Computed values

r²SCAN+rVV10 run on W2TiMoTe8 in #156, under uniaxial strain of +0.8% in the [1-100] direction finished: lattice parameter along the a axis = 3.611 Å, length of lattice vector c = 28.24 Å, crystallographic density Dx = 8.020 g/cc, mean nearest-neighbor separation = 2.739 Å, smallest first-neighbour distance of molybdenum = 2.732 Å, longest center-to-vertex distance in the Mo coordination polyhedron = 2.740 Å
HSE06 run on CaTl2CdF6 in P4/mmm, at 3 GPa finished: lattice parameter along the a axis = 4.407 Å, length of lattice vector c = 8.800 Å, crystallographic density Dx = 6.559 g/cc, mean nearest-neighbor separation = 2.377 Å, average Ca-site bond length (6 nearest neighbors) = 2.206 Å
r²SCAN run on Ta5Mo2 in #166 finished: lattice parameter along the a axis = 4.629 Å, length of lattice vector c = 19.58 Å, crystallographic density Dx = 15.03 g/cc, mean nearest-neighbor separation = 2.732 Å
r²SCAN run on AlBPSb in Pm finished: lattice parameter along the a axis = 6.201 Å, length of lattice vector b = 3.723 Å, length of lattice vector c = 6.698 Å, crystallographic density Dx = 4.092 g/cc, mean nearest-neighbor separation = 2.178 Å, interaxial angle β in the conventional cell = 90.67 deg
HSE06+D3 run on SbSe2 in #12 finished: lattice parameter along the a axis = 11.32 Å, length of lattice vector b = 4.023 Å, length of lattice vector c = 8.024 Å, crystallographic density Dx = 5.439 g/cc, mean nearest-neighbor separation = 2.499 Å, interaxial angle β in the conventional cell = 110.8 deg
r²SCAN run on Cu2ZnSnS4 in #112 finished: lattice parameter along the a axis = 5.413 Å, length of lattice vector c = 10.82 Å, crystallographic density Dx = 4.603 g/cc, mean nearest-neighbor separation = 2.320 Å; vs experiment: Cu2ZnSnS4 (kesterite, I-4): density = 4.6 g/cm³ (X-ray density from cell and atomic weights, approximate)
rev-vdW-DF2 run on ordered MoS0.5Te1.5 in #156 finished: lattice parameter along the a axis = 3.451 Å, length of lattice vector c = 27.26 Å, crystallographic density Dx = 7.167 g/cc, mean nearest-neighbor separation = 2.638 Å, smallest first-neighbour distance of sulfur = 2.458 Å, longest center-to-vertex distance in the S coordination polyhedron = 2.459 Å
r²SCAN run on TaNi2B4 in #71 finished: lattice parameter along the a axis = 3.028 Å, length of lattice vector b = 3.181 Å, length of lattice vector c = 12.46 Å, crystallographic density Dx = 9.451 g/cc, mean nearest-neighbor separation = 1.938 Å, smallest first-neighbour distance of boron = 1.763 Å
r²SCAN run on NiAs-type NbS in #194, external pressure of 7.5 GPa finished: lattice parameter along the a axis = 3.249 Å, length of lattice vector c = 6.579 Å, crystallographic density Dx = 6.901 g/cc, mean nearest-neighbor separation = 2.495 Å, smallest first-neighbour distance of niobium = 2.495 Å, longest center-to-vertex distance in the Nb coordination polyhedron = 2.495 Å; vs experiment: NbS (NiAs type, P63/mmc) at ambient pressure: a = 3.32, c = 6.46 Å (with excess S, X-ray powder diffraction)
r²SCAN run on D022 NbAl3 in #139, +1% equibiaxial strain in (110) finished: lattice parameter along the a axis = 3.849 Å, length of lattice vector c = 8.663 Å, crystallographic density Dx = 4.500 g/cc, mean nearest-neighbor separation = 2.704 Å, smallest first-neighbour distance of aluminum = 2.704 Å, longest center-to-vertex distance in the Al coordination polyhedron = 2.897 Å; vs experiment: unstrained NbAl3 (DO22, I4/mmm): density = 4.5 g/cm³ (approximate); unstrained NbAl3 (I4/mmm): a = 3.845, c = 8.601 Å (diffraction)
HSE06+D3 run on C5H6N2O4 in #2 finished: lattice parameter along the a axis = 3.664 Å, length of lattice vector b = 9.766 Å, length of lattice vector c = 10.14 Å, crystallographic density Dx = 1.630 g/cc, mean nearest-neighbor separation = 1.105 Å, smallest first-neighbour distance of oxygen = 0.989 Å
HSE06+D3 run on Cl in #64, external pressure of 6 GPa finished: lattice parameter along the a axis = 5.691 Å, length of lattice vector b = 3.842 Å, length of lattice vector c = 7.771 Å, crystallographic density Dx = 2.772 g/cc, mean nearest-neighbor separation = 1.968 Å, smallest first-neighbour distance of chlorine = 1.968 Å; vs experiment: Cl (Cmce): a = 6.18, b = 4.417, c = 8.171 Å (55 K, diffraction, on the paper's own axes); Cl2 (orthorhombic, Cmce) at ambient pressure: density = 2030 kg/m³, or 2.03 g/cm³
r²SCAN run on In2Al4PSb5 in #8 finished: lattice parameter along the a axis = 22.71 Å, length of lattice vector b = 4.384 Å, length of lattice vector c = 7.596 Å, crystallographic density Dx = 4.554 g/cc, mean nearest-neighbor separation = 2.603 Å, interaxial angle β in the conventional cell = 109.5 deg
r²SCAN+rVV10 run on NiAlCl6 in #12, +4.5% equibiaxial strain in (100) finished: lattice parameter along the a axis = 11.49 Å, length of lattice vector b = 10.74 Å, length of lattice vector c = 6.040 Å, crystallographic density Dx = 2.730 g/cc, mean nearest-neighbor separation = 2.284 Å, smallest first-neighbour distance of nickel = 2.238 Å
HSE06+D3 run on CO2 in R-3c, at 0.5 GPa finished: lattice parameter along the a axis = 9.882 Å, length of lattice vector c = 12.18 Å, crystallographic density Dx = 1.702 g/cc, mean nearest-neighbor separation = 1.162 Å, smallest first-neighbour distance of carbon = 1.162 Å, longest center-to-vertex distance in the C coordination polyhedron = 1.162 Å; vs experiment: CO2 (dry ice, Pa-3) at ambient pressure: density = 1560 kg/m³
r²SCAN+rVV10 run on Ti4PtS10 in #12, +3% equibiaxial strain in (001) finished: lattice parameter along the a axis = 30.14 Å, length of lattice vector b = 3.553 Å, length of lattice vector c = 5.612 Å, crystallographic density Dx = 3.908 g/cc, mean nearest-neighbor separation = 2.415 Å, smallest first-neighbour distance of titanium = 2.408 Å